## aluminium orthovanadate (I-4, No. 82)
r²SCAN results
volume: 20.4 A^3/atom

## CdGa2I2Br6 (P-3)
r²SCAN results
volume: 43.9 A^3/atom

## LiInI2 (P63/mmc)
r2SCAN+rVV10 results
volume: 33.1 A^3/atom

## tantalum digermanide (Cmcm, No. 63)
r2SCAN+rVV10 results
volume: 16.5 A^3/atom
experiment: TaGe2 (P6222): volume = 15.79 Å³/atom (diffraction)